At the r2SCAN+rVV10 level, SrHgIn3 (I4mm) shows a shear modulus of 21 GPa and a Young's modulus of 55 GPa.
At the r2SCAN meta-GGA level, Nb5OPt3 (No. 193) shows a formation energy of -0.96 eV/atom.
At the r2SCAN meta-GGA level, the (110) surface of Ti4Zn2N (Fd-3m) shows a surface energy of 2.11 J/m2.
At the r2SCAN meta-GGA level, AuCs3Ge4 (No. 59) shows a formation energy of -0.34 eV/atom.
According to the study of adsorption in HSE06 (starting from r2SCAN+rVV10's structures), the (0001) surface of GaSiTe (R-3m) has an adsorption energy of H by HSE06 of 1.94 eV.
At the r2SCAN+U+rVV10 level, the (100) surface of NiO(OH) (Cm) shows a surface energy of 0.71 J/m2.
According to r2SCAN meta-GGA, an AlNiTa4(210) slab (No. 125) (no spin) has a work function of 4.02 eV.
At the HSE06+D3 level, ZrGeTe4 (Cmc21) shows a volume of 27.3 Å³/atom. In experiments on ZrGeTe4 (Cmc21), the volume is 29.04 Å³/atom (150 K, diffraction).
At the r2SCAN+rVV10 level, MgHg3S4 (P-43m) shows a formation energy of -0.56 eV/atom.
At the r2SCAN meta-GGA level, a Ca16Ge15N32Si(301) slab (No. 82) (remark: may be polar) shows a surface energy of 1.78 J/m2.
At the r2SCAN meta-GGA level, OsTcZr2 (No. 225) shows an elongation of the equilibrium shape of 1, a flatness of the equilibrium shape of 1, a share of the equilibrium shape on its main form of face of 45 %, a mean surface energy of the equilibrium shape of 2.584 J/m², a formation energy of a 5 nm particle of -0.208 eV per atom and a sphericity of the equilibrium shape of 0.98.
According to r2SCAN meta-GGA, Ga5Nb2 (No. 127) has a shear modulus of 85 GPa and a Young's modulus of 206 GPa.
According to HSE06 hybrid DFT, beta-potassium tetrafluoroargentate(II) has a computed band gap of 2.39 eV.
At the DFT-LDA level, Ni3Pt4Ga (I4/mmm) shows a volume of 12.8 Å³/atom.
According to r2SCAN meta-GGA, BaGd2Te4 (No. 62) has a volume of 36.6 Å³/atom. Experiment gives it a volume of 35.64 Å³/atom (diffraction).
According to r2SCAN meta-GGA, Al2CoHf (No. 63) has a magnetic moment of 0.00 μB/atom.